Within GW (G0W0 from PBE), rock salt rubidium iodide (space group No. 225) is found to have a calculated energy gap of 5.93 eV. Experimentally, it has a band gap of 6.1 eV (rocksalt).
HfTiN2 (space group P-6m2) (-3% biaxial strain in the (10-10) plane) was studied in r2SCAN meta-GGA, where its calculated energy gap equals 0.00 eV.
tin disulfide (space group No. 122) (-4.5% biaxial (100) strain at constant perpendicular cell length) was studied in DFT-LDA, where its calculated energy gap equals 1.27 eV. As measured, unstrained SnS2 (P-3m1) has a band gap of 2.31 eV.
ordered Sn0.25Ge0.5Si0.25O2 (space group No. 44) (under an applied pressure of 4 GPa) was studied in DFT (PBEsol), where its calculated energy gap equals 2.02 eV.